Within r²SCAN, Re3Ru5 in P-6m2, hexagonal is found to have an electron-phonon resistivity at 300 K of 11 μΩ-cm.

Within Stillinger-Weber (force field), Cd4HgSe5 in R3m (at 8 GPa) is found to have a lowest zone-center optical phonon frequency (negative if imaginary) of 35.79 cm^-1.

WC-type NbN in P-6m2 (-2% uniaxial strain along [11-20]) was studied in AM05, where its average volume per atom equals 11 Å³ per atom. As measured, unstrained NbN (P-6m2) has a volume of 10.44 Å³/atom (diffraction).

BaSr5SSe3Te2 in Cm, monoclinic (-2.4% uniaxial strain along [100]) was studied in r2SCAN+D4, where its elastic strain energy equals 5.194 meV atom⁻¹ and its axial stress under uniaxial loading (tensile positive) equals -2.144 GPa.

Within r²SCAN, ScSbO4 in Cmmm (+1.6% uniaxial strain along [010]) is found to have an average volume per atom of 12 Å³ per atom.

WOF3 in Cmcm, orthorhombic (+0.8% biaxial strain in the (100) plane) was studied in r2SCAN+rVV10, where its lattice parameter b equals 5.558 angstrom, its c lattice constant equals 5.542 angstrom, its ρ equals 6.831 g/cm3, its mean nearest-neighbor separation equals 1.899 angstrom, its shortest W nearest-neighbour distance equals 1.852 angstrom and its distance from tungsten to the furthest atom in its first coordination sphere equals 2.079 angstrom.

Within PBEsol+SOC, NiAs-type VS in P63/mmc is found to have an electronic DOS in a window of about ±0.2 eV centered on the Fermi energy of 0.773 states/eV per atom.

Within LDA, H3OCl in R3m (remark: doubtful: it relaxed to a cell whose proportions differ from the given one's by over 8%) is found to have a max. Γ phonon freq. (computed cell) of 2862 cm^-1.

Within HSE12s+SOC, BaPtZnIn in R3m, rhombohedral (+1.5% uniaxial strain along [0001]) is found to have an average volume per atom of 27 Å³ per atom.

Sr2PtH4 in I4/mmm, tetragonal (+2% biaxial strain in the (001) plane) was studied in HSE, where its strain along the (001) plane normal equals -1.039 %.

Within GGA-PBEsol, Ni2Zn2Ge in P-3m1, trigonal is found to have an average volume per atom of 13 Å³ per atom.

Within rVV10, ZrSn2S3Se3 in P3m1, trigonal (-0.5% biaxial strain in the (0001) plane) (remark: without LO-TO splitting) is found to have a top zone-centre optical mode of 305 cm^-1.

Within HSE, Au6Cu in P4/mmm, tetragonal is found to have an average volume per atom of 18 Å³ per atom.

Within BLYP, SrAg2Ga in R-3m, rhombohedral is found to have an electronic DOS in a window of about ±0.2 eV centered on the Fermi energy of 0.517 states/eV per atom and an average Fermi velocity of 6.525 10⁵ m/s.

Sr2SiGeO6 in P2_1, monoclinic was studied in G0W0+BSE, where its exciton binding energy (lowest direct state) equals 0.828 eV, its energy of the first bright exciton equals 6.392 eV and its refractive index at λ = 589 nm from the Bethe–Salpeter equation equals 1.719.

Ca6Mg2CuAg3 in I4mm, tetragonal was studied in PET-OMat-S (machine-learned potential), where its average volume per atom equals 27 Å³ per atom.

Ag2Au in I4/mmm was studied in OFR2, where its average volume per atom equals 17 Å³ per atom.

Within HSE, NaLi2MoF6 in R-3, rhombohedral (+3% uniaxial strain along [0001]) is found to have a calculated electronic band gap of 4.4 eV.

Within BLYP, Nb6MoPt in Pm-3, cubic is found to have an average volume per atom of 18 Å³ per atom.

InAl3N4 in P3m1 was studied in r²SCAN, where its ρ equals 4.497 g/cm3, its mean nearest-neighbor separation equals 1.909 angstrom, its lattice parameter along the a axis equals 3.203 angstrom, its c lattice constant equals 10.46 angstrom and its ⟨d⟩ from the In site to its 4 NNs equals 2.099 angstrom.

Within r2SCAN+rVV10, MnNi7 in Fm-3m, cubic (-2.25% biaxial strain in the (001) plane, other dimensions held) is found to have a net spin moment of 1.0 Bohr magnetons per atom.

Within GGA-PBEsol, LuWO4 in P2/c (+0.8% biaxial strain in the (010) plane) (remark: without LO-TO splitting) is found to have a top zone-centre optical mode of 815 cm^-1.

HfCoNiSi2 in I-4m2, tetragonal was studied in r2SCAN+rVV10, where its formation energy equals -0.7 eV/atom.

Within GGA-PBEsol, CuHg2AlTe4 in I-4, tetragonal (remark: doubtful: the gap is so narrow that the bands may be crossed or inverted) is found to have a calculated lowest direct bandgap of 0.097 eV.

Within r²SCAN, Au4Si in I-42m, tetragonal is found to have a ρ0λ along c of 34.86 10⁻¹⁶ Ω m².

chalcopyrite silver gallium sulfide in I-42d, tetragonal was studied in BEEF-vdW, where its lowest zone-center optical phonon frequency (negative if imaginary) equals 36.64 cm^-1.

Within r²SCAN, barium disilicide in P6/mmm, hexagonal (-1% biaxial strain in the (11-20) plane) (remark: without LO-TO splitting) is found to have a top zone-centre optical mode of 424 cm^-1. As measured, BaSi2 (orthorhombic, Pnma) has a highest zone-centre phonon of 486 cm⁻¹ (film, Raman microscopy).

Within r2SCAN+D4, K2Cu2SeS in C2/m, monoclinic is found to have an orientationally averaged effective hole mass (harmonic average) of 0.278 m₀ and an enthalpy of mixing ΔH_mix from the P63/mmc end members KCuSe and KCuS of 2.418 meV atom⁻¹.

cadmium metastannate in R-3c, rhombohedral was studied in GGA-PBEsol, where its bulk modulus B0 equals 171 GPa. In the lab, CdSnO3 (phase not stated) shows a bulk modulus of 185 GPa.

CsAsSTe in R3m, rhombohedral was studied in HSE, where its CBM effective mass equals 0.16 m₀.

Hf3Au6Zn2Ga in Immm, orthorhombic was studied in r²SCAN, where its formation energy equals -0.4 eV/atom.

Within TPSS, MgPt2Al in I4/mmm is found to have an average volume per atom of 15 Å³ per atom.